DFT results

Ni4CuSn5 (P4/m, #83)
functional: vdW-DF
mean atomic volume: 18.7 Å³ per atom

CuAu-ordered Ga0.5In0.5Sb (P-4m2, #115)
functional: GGA-PBEsol
mean atomic volume: 32.3 Å³ per atom

Ga7P6As (Imm2, #44), +1% uniaxial strain along [100]
functional: MACE-MPA-0 (machine-learned potential)
mean atomic volume: 21.3 Å³ per atom

Sn2HfRuO6 (C2/m, #12)
functional: GGA-PBE
mean atomic volume: 13.2 Å³ per atom

Y2O3 (R-3c, #167)
functional: GGA-PBE
mean atomic volume: 14.8 Å³ per atom
experimental value: Y2O3 (Ia-3): volume = 14.87 Å³/atom (diffraction)

Sr3Ti2SnO9 (P4/mmm), +4.5% biaxial strain in the (001) plane
functional: rigid-ion Morse (force field)
mean atomic volume: 13.3 Å³ per atom

ordered W0.25Mo0.75Te2 (Imm2, #44)
functional: LDA
mean atomic volume: 24.5 Å³ per atom

SrZrNi2Ga2 (Imm2), at 0.5 GPa
functional: GGA-PBE
mean atomic volume: 19.1 Å³ per atom

galena (PbS)
functional: GGA-PBEsol
mean atomic volume: 25.6 Å³ per atom
experimental value: volume = 25.91 Å³/atom (150 K, diffraction)

CsCl-type CaTe
functional: GGA-PBEsol
mean atomic volume: 28.8 Å³ per atom
experimental value: CaTe (Fm-3m): volume = 31.93 Å³/atom (diffraction)

BeY3PS4 (P-43m), -4.5% biaxial strain in the (001) plane
functional: PET-MAD-S 1.6 (machine-learned potential)
mean atomic volume: 22.0 Å³ per atom

MoNiGe4 (R-3m, #166)
functional: GGA-PBEsol
mean atomic volume: 16.2 Å³ per atom